First-principles data

compound & space group & theory & remark & energy of formation [eV/atom] & expt. \\
\hline
Ga3CuPd2Mg3 & P-62m, hexagonal & OFR2 & doubtful: it includes the strain energy of another functional's geometry & -0.43 & - \\
Ba2SnPbO6 & R3 & DFT (LDA) & doubtful: it includes the strain energy of another functional's geometry & -2.21 & - \\
ZrHf2SSe5 & P3m1 & r2SCAN+rVV10 & - & -1.61 & - \\
CuAu & R-3m, rhombohedral & DFT (r2SCAN) & - & 0.03 & CuAu (P4/mmm): formation enthalpy = -0.091 eV/atom \\
Mo4Si2CN & P-3m1 & hybrid DFT (HSE06) & - & -0.07 & - \\
Ag2Ga5Al & I4/mmm & MACE-MPA-0 (machine-learned potential) & - & 0.04 & - \\
SnWS2Se2 & P-6m2, hexagonal & r2SCAN+D3(BJ) & - & -0.36 & - \\
HfSe5 & Cmcm & revTPSS & doubtful: it includes the strain energy of another functional's geometry & -0.72 & - \\